1. Mg4Ir7Ge6 (space group No. 229): a learned potential, at 300 K with vibrations, on a structure that the potential relaxed and DFT didn't finite-temperature volume V at 300 K (MLIP, vibrations included) 15.54 Å3/atom
2. LiZn2FeO4 (space group No. 139): a learned potential, at 300 K with vibrations, on a structure that the potential relaxed and DFT didn't finite-temperature volume V at 300 K (MLIP, vibrations included) 9.42 Å3/atom
3. PrPd2Hg6Bi (space group I4/mmm): a learned potential, at 300 K with vibrations, on a structure that the potential relaxed and DFT didn't finite-temperature volume V at 300 K (MLIP, vibrations included) 23.20 Å3/atom
4. Cs2Nb3Sn5Br (space group R-3m): a learned potential, at 300 K with vibrations, on a structure that the potential relaxed and DFT didn't finite-temperature volume V at 300 K (MLIP, vibrations included) 34.61 Å3/atom
5. Li5Lu3Pd8 (space group No. 221): a learned potential, at 300 K with vibrations, on a structure that the potential relaxed and DFT didn't finite-temperature volume V at 300 K (MLIP, vibrations included) 16.00 Å3/atom
6. LuNiAs (space group No. 189): a learned potential, at 300 K with vibrations, on a structure that the potential relaxed and DFT didn't finite-temperature volume V at 300 K (MLIP, vibrations included) 16.64 Å3/atom
7. Ir5Zn2AlB2 (space group No. 127): a learned potential, at 300 K with vibrations, on a structure that the potential relaxed and DFT didn't finite-temperature volume V at 300 K (MLIP, vibrations included) 12.59 Å3/atom
8. ScZr2Sn (space group No. 63): a learned potential, at 300 K with vibrations, on a structure that the potential relaxed and DFT didn't finite-temperature volume V at 300 K (MLIP, vibrations included) 22.13 Å3/atom
9. ScNbSnB2 (space group No. 156): a learned potential, at 300 K with vibrations, on a structure that the potential relaxed and DFT didn't finite-temperature volume V at 300 K (MLIP, vibrations included) 14.01 Å3/atom
10. Mg2Ir5B2As (space group No. 127): a learned potential, at 300 K with vibrations, on a structure that the potential relaxed and DFT didn't finite-temperature volume V at 300 K (MLIP, vibrations included) 13.01 Å3/atom
11. Ca3Au4Zn2Ga5 (space group Immm): a learned potential, at 300 K with vibrations, on a structure that the potential relaxed and DFT didn't finite-temperature volume V at 300 K (MLIP, vibrations included) 19.37 Å3/atom
12. Ba4Au3 (space group No. 220): a learned potential, at 300 K with vibrations, on a structure that the potential relaxed and DFT didn't finite-temperature volume V at 300 K (MLIP, vibrations included) 35.88 Å3/atom
13. Tm2Cd4Zn3 (space group C2/m): a learned potential, at 300 K with vibrations, on a structure that the potential relaxed and DFT didn't finite-temperature volume V at 300 K (MLIP, vibrations included) 20.08 Å3/atom
14. Mn2Co3B4 (space group No. 71): a learned potential, at 300 K with vibrations, on a structure that the potential relaxed and DFT didn't finite-temperature volume V at 300 K (MLIP, vibrations included) 8.87 Å3/atom
15. Zr7Sn (space group No. 187): a learned potential, at 300 K with vibrations, on a structure that the potential relaxed and DFT didn't finite-temperature volume V at 300 K (MLIP, vibrations included) 22.63 Å3/atom
16. ScCu4P2 (space group No. 136): a learned potential, at 300 K with vibrations, on a structure that the potential relaxed and DFT didn't finite-temperature volume V at 300 K (MLIP, vibrations included) 13.49 Å3/atom
17. Li2CoCrO4 (space group P2/m): a learned potential, at 300 K with vibrations, on a structure that the potential relaxed and DFT didn't finite-temperature volume V at 300 K (MLIP, vibrations included) 8.39 Å3/atom
18. V3P (space group No. 223): a learned potential, at 300 K with vibrations, on a structure that the potential relaxed and DFT didn't finite-temperature volume V at 300 K (MLIP, vibrations included) 12.38 Å3/atom
19. RbZr2P3O12 (space group No. 198): a learned potential, at 300 K with vibrations, on a structure that the potential relaxed and DFT didn't finite-temperature volume V at 300 K (MLIP, vibrations included) 14.78 Å3/atom
20. Pr2MgAu5Hg2 (space group R-3m): a learned potential, at 300 K with vibrations, on a structure that the potential relaxed and DFT didn't finite-temperature volume V at 300 K (MLIP, vibrations included) 21.54 Å3/atom
21. Li7Mn2O6F3 (space group P-31m): a learned potential, at 300 K with vibrations, on a structure that the potential relaxed and DFT didn't finite-temperature volume V at 300 K (MLIP, vibrations included) 8.26 Å3/atom
22. Ir3ZnGa2 (space group No. 123): a learned potential, at 300 K with vibrations, on a structure that the potential relaxed and DFT didn't finite-temperature volume V at 300 K (MLIP, vibrations included) 13.73 Å3/atom
23. La2Cd17 (space group R-3m): a learned potential, at 300 K with vibrations, on a structure that the potential relaxed and DFT didn't finite-temperature volume V at 300 K (MLIP, vibrations included) 22.56 Å3/atom; vs experimental value: La2Cd17 (P63/mmc): volume 22.81 Å³/atom (diffraction)
24. LaTeBr (space group No. 129): a learned potential, at 300 K with vibrations, on a structure that the potential relaxed and DFT didn't finite-temperature volume V at 300 K (MLIP, vibrations included) 30.17 Å3/atom